Relaxed structures from a DFT study of interstitial H in AlN (P63mc)

They can include metastable forms and reference structures, such as a clean host or a free molecule. Learned potentials proposed many of the starting structures, and made any amorphous part.

A periodic cell (Al32HN32, charge +1), relaxed in r2SCAN with forces of up to 0.18 eV/Å left:
65
Lattice="7.7677 2.6908 -4.9791 -1.5535 8.0724 -4.9791 7.7677 2.6908 4.9791" pbc="T T T"
N 4.664 9.863 -8.069
N 7.766 9.864 -8.075
Al 3.122 8.961 -7.465
Al 6.216 8.96 -7.484
H 8.727 11.107 -5.905
N 4.662 6.279 -5.578
N 7.775 6.279 -5.584
N 3.112 8.967 -5.572
N 6.201 8.952 -5.578
N 9.313 8.984 -5.575
N 10.859 11.663 -5.574
Al 4.676 4.5 -4.988
Al 7.761 4.491 -5.003
Al 3.111 7.175 -4.982
Al 6.209 7.157 -4.989
Al 9.332 7.17 -4.989
Al 4.658 9.857 -4.983
Al 10.888 9.86 -4.975
Al 12.439 12.554 -4.988
Al 7.727 9.745 -4.917
N 1.561 4.484 -3.085
N 4.666 4.484 -3.087
N 7.752 4.496 -3.1
N 10.877 4.491 -3.095
N 3.108 7.177 -3.08
N 6.219 7.175 -3.088
N 9.327 7.178 -3.091
N 12.443 7.173 -3.089
N 4.666 9.863 -3.085
N 7.767 9.86 -3.063
N 10.881 9.865 -3.083
N 13.992 9.858 -3.09
Al 9.3 3.602 -2.65
Al 3.116 3.604 -2.481
Al 6.213 3.582 -2.506
Al 1.555 6.275 -2.508
Al 4.666 6.278 -2.497
Al 7.773 6.286 -2.506
Al 10.885 6.285 -2.506
Al 3.113 8.972 -2.508
Al 6.206 8.958 -2.481
Al 9.337 8.963 -2.486
Al 12.438 8.966 -2.497
N 1.557 0.897 -0.58
N 9.413 3.538 -0.641
N 3.121 3.593 -0.593
N 6.243 3.578 -0.602
N 4.669 6.276 -0.598
N 7.792 6.261 -0.603
N 10.885 6.302 -0.6
N 13.987 6.275 -0.604
N 6.217 8.957 -0.593
N 9.327 8.968 -0.594
Al 3.121 1.8 -0.018
Al 4.675 4.487 -0.006
Al 7.752 4.496 -0.006
Al 6.221 7.165 -0.006
Al 9.33 7.185 -0.004
Al 7.771 9.854 -0.02
Al 10.961 4.584 0.063
N 7.795 4.47 1.871
N 10.881 4.491 1.918
Al 6.223 3.582 2.477
Al 9.332 3.583 2.503
Al 7.778 6.277 2.476
